formula	space group	case	functional	computed electronic band gap [eV]	measured
CaInAs	R3m	-	DFT-HSE06	0.00	-
AlAsPTl	P3m1, No. 156	(11-20) face, 10.3 Å film	optB86b-vdW	0.63	-
GeSeSnTe	Pmc21, No. 26	sheet, 2 layers	PBE0@PBE	1.73	-
AgMg	R-3m, No. 166	-	optB88-vdW	0.00	AgMg (Pm-3m): band gap 0 eV (metallic, no gap)
CdMg2O3	R3, No. 146	-	DFT-PBEsol	1.52	-
2H-CSi	-	(11-20) face, 4.6 Å film, hydrogen-capped	HSE06@PBE	4.72	bulk CSi (2H, P63mc): band gap 3.3 eV
HfSe6TaZr	Cm, No. 8	-	PBE+D3(BJ)	0.00	-
α-quartz GeO2	-	(0001) face, 9.5 Å film	DFT-PBEsol	3.51	bulk GeO2 (hexagonal, quartz type, P3121): band gap 6.6 eV
GeSiSn	C2/m, No. 12	(100) face, 12.4 Å film, hydrogen-capped	DFT-HSE06	1.11	-
HfO4Zr	Pmmn, No. 59	(100) face, 3.6 Å film	HSE06@PBE	5.50	-
BrClCs2	R-3m, No. 166	-	LAK	4.98	-
C40 TaSi2	P6422	(0001) surface, 10.9 Å film	vdW-DF2	0.00	bulk TaSi2 (P6422): band gap 0 eV (a metal, no gap)
CV2	Pbcn, No. 60	(010) face, 11.4 Å film	DFT-PBEsol	0.00	bulk VC0.5 (alloy, orthorhombic, Pbcn): band gap 0 eV (a metal, no gap)
In2SSe	R3m, No. 160	sheet, 4 layers	r2SCAN+D3(BJ)	1.10	-
thortveitite-type As2Mg2O7	-	-	PBE+D3	3.09	-
Ti	-	(11-20) film, about 9 Å thick, with Al for the outermost Ti	DFT-PBEsol	0.00	-
As4NbTa	Cm, No. 8	(010) face, 10.1 Å film	r2SCAN+rVV10	0.00	-
Ag2In3	P-3m1, No. 164	(10-10) face, 12.2 Å film	DFT (LDA)	0.00	-
BN	Fmm2, No. 42	sheet, 2 layers	DFT-PBE	4.12	BN (hexagonal, P63/mmc): band gap 5.9 eV (monolayer, 298 K, approximate value)
HfTiO4	I-4m2	(100) surface, 7.8 Å film	DFT-PBEsol	3.01	HfTiO4 (orthorhombic, Pbcn): optical gap 3.42 eV (film, annealed, indirect allowed transition, XPS Hf:Ti 0.38:0.62, optical absorption)
Au2Pd	-	(001) film, about 12 Å thick	r2SCAN+SOC	0.00	-
AlGaIn2P4	Cm, No. 8	-	PBE0@PBE	2.65	Al0.25Ga0.25In0.5P (alloy, F-43m): band gap 2.25 eV (disordered alloy, at direct-indirect crossover composition)
GaMgO4Sc	R3m, No. 160	(11-20) face, 4.9 Å film	DFT-HSE06	4.46	-
ClNa	-	(001) face, 8.4 Å film	HSE06@PBE	6.35	bulk ClNa (Fm-3m): band gap 9.1 eV